Computed values

MoSi2-type Au2Al in I4/mmm, no. 139, -1% (001) biaxial strain; EAM (force field) (remark: without LO-TO splitting); maximum zone-center phonon frequency (no LO-TO splitting): 220 1/cm
rhombohedral W4Nb3 in R-3m, no. 166; PET-OMAD-S (machine-learned potential) (remark: without LO-TO splitting); maximum zone-center phonon frequency (no LO-TO splitting): 228 1/cm
monoclinic titania (TiO2) in C2/m, no. 12, cell parameters taken from ZrO2; DFT (r2SCAN) (remark: without LO-TO splitting); maximum zone-center phonon frequency (no LO-TO splitting): 668 1/cm; vs experimental value: unstrained TiO2 (rutile, P42/mnm): highest zone-centre phonon = 826 cm⁻¹ (single crystal, B2g mode)
SrMgAu2Sn2 in P-3m1; DFT (PBEsol) (remark: without LO-TO splitting); maximum zone-center phonon frequency (no LO-TO splitting): 195 1/cm
hexagonal AgBeAs in P63/mmc, no. 194; DFT (PBEsol) (remark: without LO-TO splitting); maximum zone-center phonon frequency (no LO-TO splitting): 586 1/cm
rhombohedral In4AlAs4Sb in R3m, no. 160; PET-MAD-S 1.6 (machine-learned potential) (remark: without LO-TO splitting); maximum zone-center phonon frequency (no LO-TO splitting): 365 1/cm
orthorhombic MgZn4SeTe4 in Imm2, no. 44, +1.2% axial strain in the [001] direction; DFT (r2SCAN) (remark: without LO-TO splitting); maximum zone-center phonon frequency (no LO-TO splitting): 304 1/cm
orthorhombic BaCaCdP2 in Cmc21, no. 36; PET-MAD-S 1.6 (machine-learned potential) (remark: without LO-TO splitting); maximum zone-center phonon frequency (no LO-TO splitting): 272 1/cm
tetragonal MgGa2PbN4 in I-42m, no. 121; PET-OMAD-S (machine-learned potential) (remark: without LO-TO splitting); maximum zone-center phonon frequency (no LO-TO splitting): 592 1/cm
tetragonal Mo2IrRh in P4/mmm, no. 123, +2.4% (001) biaxial strain; DFT (PBEsol) (remark: without LO-TO splitting); maximum zone-center phonon frequency (no LO-TO splitting): 185 1/cm
tetragonal Ge13C in I-4m2, no. 119; PET-OMat-S (machine-learned potential) (remark: without LO-TO splitting); maximum zone-center phonon frequency (no LO-TO splitting): 451 1/cm
cubic Cs2NaZnF6 in Fm-3m, no. 225; DFT (PBEsol) (remark: without LO-TO splitting); maximum zone-center phonon frequency (no LO-TO splitting): 400 1/cm
chalcopyrite AgTlSe2, -2.25% (100) biaxial strain; DFT (PBEsol) (remark: without LO-TO splitting); maximum zone-center phonon frequency (no LO-TO splitting): 180 1/cm
InGa2SbN4 in R3m; DFT (PBEsol) (remark: without LO-TO splitting); maximum zone-center phonon frequency (no LO-TO splitting): 641 1/cm
WO2 in Fm-3m, +0.5% biaxial strain in the (001) plane; PET-MAD-S 1.6 (machine-learned potential) (remark: without LO-TO splitting); maximum zone-center phonon frequency (no LO-TO splitting): 527 1/cm
orthorhombic Mn2FeCo in Pmm2, no. 25, 4 GPa; DFT (r2SCAN) (remark: without LO-TO splitting); maximum zone-center phonon frequency (no LO-TO splitting): 328 1/cm
rhombohedral CdAs2PbO6 in R3, no. 146; hybrid DFT (HSE06) (remark: without LO-TO splitting); maximum zone-center phonon frequency (no LO-TO splitting): 798 1/cm
zinc aluminate spinel in Fd-3m, no. 227, -1.5% axial strain in the [110] direction; hybrid DFT (HSE06) (remark: without LO-TO splitting); maximum zone-center phonon frequency (no LO-TO splitting): 791 1/cm; vs experimental value: unstrained ZnAl2O4 (Fd-3m): highest zone-centre phonon = 758 cm⁻¹ (single crystal, Raman)
L12 NbRh3, +3% (110) biaxial strain; DFT (PBEsol) (remark: without LO-TO splitting); maximum zone-center phonon frequency (no LO-TO splitting): 232 1/cm
orthorhombic Sc2HfN in Immm, no. 71; PET-OMat-S (machine-learned potential) (remark: without LO-TO splitting); maximum zone-center phonon frequency (no LO-TO splitting): 490 1/cm
tetragonal Sc2BiO2 in I4/mmm, no. 139; SevenNet-0 (machine-learned potential) (remark: without LO-TO splitting); maximum zone-center phonon frequency (no LO-TO splitting): 434 1/cm
CsAcF4 in P4/mmm, +1% uniaxial strain along [001]; DFT (r2SCAN) (remark: without LO-TO splitting); maximum zone-center phonon frequency (no LO-TO splitting): 348 1/cm
monoclinic CaAg2P in Cm, no. 8; DFT (PBEsol) (remark: without LO-TO splitting); maximum zone-center phonon frequency (no LO-TO splitting): 351 1/cm
diamond cubic silicon in Fd-3m, no. 227; HISS (remark: without LO-TO splitting); maximum zone-center phonon frequency (no LO-TO splitting): 544 1/cm; vs experimental value: highest zone-centre phonon = 521 cm⁻¹ (at room temperature, by Raman spectroscopy)
cubic Ca6GeO8 in Fm-3m, no. 225; PET-OMat-S+D3(BJ) (machine-learned potential) (remark: without LO-TO splitting); maximum zone-center phonon frequency (no LO-TO splitting): 514 1/cm
monoclinic GaBrI2 in C2/m, no. 12; DFT (LDA) (remark: without LO-TO splitting); maximum zone-center phonon frequency (no LO-TO splitting): 276 1/cm
NiAs-type scandium monotelluride, -2% axial strain in the [1-100] direction; hybrid DFT (HSE06) (remark: without LO-TO splitting); maximum zone-center phonon frequency (no LO-TO splitting): 224 1/cm
orthorhombic V2TiMoS8 in Pmm2, no. 25; rVV10 (remark: without LO-TO splitting); maximum zone-center phonon frequency (no LO-TO splitting): 401 1/cm
monoclinic Mg3Zn2O5 in C2/m, no. 12, +1.5% biaxial strain in (010), no Poisson relaxation; DFT (r2SCAN) (remark: without LO-TO splitting); maximum zone-center phonon frequency (no LO-TO splitting): 553 1/cm
monoclinic PdSnS4 in C2/m, no. 12; DFT (LDA) (remark: without LO-TO splitting); maximum zone-center phonon frequency (no LO-TO splitting): 339 1/cm
rhombohedral Cu2SnCl6 in R3, no. 146, +3% biaxial strain in (0001), no Poisson relaxation; r²SCAN+D3(BJ) (remark: without LO-TO splitting); maximum zone-center phonon frequency (no LO-TO splitting): 280 1/cm
HfTiVSi6 in Cm; PET-OMAD-S (machine-learned potential) (remark: doubtful: it relaxed to a cell whose proportions differ from the given one's by over 8%; without LO-TO splitting); maximum zone-center phonon frequency (no LO-TO splitting): 354 1/cm